| crystal | symmetry | method | shear modulus [GPa] | Young's modulus [GPa] | expt. |
|---|---|---|---|---|---|
| Y3CuGe3 | Imm2 | r²SCAN | 56 | 137 | - |
| orthorhombic CaTiO3 | Pnma | r²SCAN+U+rVV10 | 114 | 286 | shear modulus 106 GPa (ultrasonic interferometry) |